- Ta2W6NbCr (Amm2): DFT (PBEsol) atomic volume 15.8 A^3/atom
- CuV2O6 (P-1): r2SCAN meta-GGA atomic volume 12.3 A^3/atom
- MgBi2O6 (P-421m): SevenNet-0 (machine-learned potential) atomic volume 13.8 A^3/atom
- FeNi5Pd (Imm2): EAM (force field) atomic volume 11.7 A^3/atom
- A15 Ta3Sn, +1% biaxial strain in the (110) plane: r2SCAN meta-GGA atomic volume 18.7 A^3/atom [measured: unstrained Ta3Sn (Pm-3n): volume 18.36 Å³/atom (diffraction)]
- MgZrN2 (P3m1): BLYP atomic volume 13.2 A^3/atom
- Cu4Ag2PdIn3Sn2 (Pm): DFT (PBEsol) atomic volume 19.0 A^3/atom
- BeSiSb2 (Amm2): HSE06 hybrid DFT (remark: doubtful: the cell isn't fully relaxed) atomic volume 24.3 A^3/atom
- Ni6Cu2SnPb11 (Pm): HSE06 hybrid DFT atomic volume 21.4 A^3/atom
- D022 VPt3 (I4/mmm): r2SCAN meta-GGA atomic volume 14.8 A^3/atom [measured: volume 14.36 Å³/atom (diffraction)]
- LaBiO4 (C2/c), -1% uniaxial strain along [010]: MACE-MPA-0 (machine-learned potential) atomic volume 15.2 A^3/atom
- Ta2MnPd9 (I4/mmm), I4/mmm order with 67% unlike pairs: DFT (PBEsol) (remark: not the ground state) atomic volume 14.8 A^3/atom
- BaCaTaNbO6 (F-43m), +1% uniaxial strain along [001]: HSE06 hybrid DFT atomic volume 13.2 A^3/atom
- Pd3Ga (Pm-3m): HSE06 hybrid DFT atomic volume 14.7 A^3/atom
- Zr2Ta2NbCo (C2/m), +2% uniaxial strain along [001]: DFT (PBEsol) atomic volume 18.3 A^3/atom
- Be2STe (Pmc21): MACE-MPA-0 (machine-learned potential) atomic volume 19.0 A^3/atom